Simulation summary

Within PBE0@PBE, monoclinic Be1 Cd2 Hg1 Te4 (space group Pm) (biaxial ε∥ = +1.5%, (010) plane) is found to have a calculated band-gap energy of 1.80 eV. Within B3PW91, trigonal ordered Ge0.75Si0.25 (space group P3m1) (biaxial ε∥ = -4.5%, (0001) plane) is found to have a calculated band-gap energy of 0.94 eV. Ba3ZnP2O (space group P4/mmm) was studied in HSE06@PBE, where its calculated band-gap energy equals 1.24 eV. Within r²SCAN, cubic O4 Si1 Ti1 (space group F-43m) (pressure: 2 GPa) is found to have a calculated band-gap energy of 4.87 eV. monoclinic Al8 As10 Ga1 In1 (space group Cm) (biaxial ε∥ = -1%, (100) plane) was studied in HSE06@PBE, where its calculated band-gap energy equals 1.95 eV. A 2D form of Hf1 O2 was studied in HSE06, where its calculated band-gap energy equals 6.45 eV. rhombohedral Cs1 Lu1 S2 (space group R-3m) was studied in r²SCAN, where its calculated band-gap energy equals 2.49 eV. trigonal Hf2 O6 Sn1 (space group P-3m1) was studied in HSE06@PBE, where its calculated band-gap energy equals 4.16 eV. Within PBE, trigonal Hf1 O6 Zr2 (space group P-3m1) (pressure: 7.5 GPa) is found to have a calculated band-gap energy of 3.47 eV. tetragonal Ga2 Ge1 Te4 (space group I-4m2) (pressure: 4 GPa) was studied in PBE, where its calculated band-gap energy equals 0.00 eV. cubic Ti2C (biaxial ε∥ = +1.6%, (110) plane) was studied in PBEsol, where its calculated band-gap energy equals 0.00 eV. hexagonal Ag1 Ru1 (space group P6_3/mmc) was studied in PBEsol, where its calculated band-gap energy equals 0.00 eV. pyrite-type RuS2 (space group Pa-3) (pressure: 3 GPa) was studied in GW (G0W0 from PBEsol), where its calculated band-gap energy equals 0.71 eV. Experiment gives RuS2 (Pa-3) at ambient pressure a band gap of 1.22 eV (single crystal, optical absorption). hexagonal Co1 Ir1 (space group P6_3/mmc) (biaxial ε∥ = +3.6%, (0001) plane) was studied in PBE (remark: not the ground state), where its calculated band-gap energy equals 0.00 eV. Cd2ZnS2Se (space group Imm2) (-0.8% biaxial strain in the (010) plane) was studied in HSE06@PBE, where its calculated band-gap energy equals 1.74 eV. cubic LaAlO3 was studied in r²SCAN, where its calculated band-gap energy equals 3.94 eV. Measurements on LaAlO3 (perovskite, R-3c) find a band gap of 5.6 eV. cubic Cs1 F1 (space group Fm-3m) (in the TlF lattice) was studied in HSE06, where its calculated band-gap energy equals 6.89 eV. In the lab, unstrained Cs1 F1 (rock salt, Fm-3m) shows a band gap of 9.8 eV (mostly low-temperature values). Within HSE06, hexagonal Al1 In1 O3 (space group P6_3/mmc) (in the InGaO3 lattice) is found to have a calculated band-gap energy of 3.55 eV. Within HSE06@PBE, delta-MgB2H8 (biaxial ε∥ = +1%, (100) plane) is found to have a calculated band-gap energy of 6.67 eV. orthorhombic Si4 V1 W1 (space group Cmmm) was studied in PBEsol, where its calculated band-gap energy equals 0.00 eV. trigonal Al2 Cu1 (space group P-3m1) (biaxial ε∥ = -1.2%, (0001) plane) was studied in PBEsol, where its calculated band-gap energy equals 0.00 eV. Experiment gives unstrained Al2 Cu1 (Al2 Cu1 type, I4/mcm) a band gap of 0 eV (a metal, no gap). tetragonal Ge1 Hf1 O4 (space group P-4m2) was studied in BLYP, where its calculated band-gap energy equals 1.04 eV. orthorhombic Ge1 O6 Si2 (space group C222) ([010] axis strained uniaxially by +1%) was studied in HSE06@PBE, where its calculated band-gap energy equals 6.38 eV. orthorhombic Ge1 Si1 Ti1 (space group Fdd2) (pressure: 3 GPa) was studied in PBE, where its calculated band-gap energy equals 0.00 eV.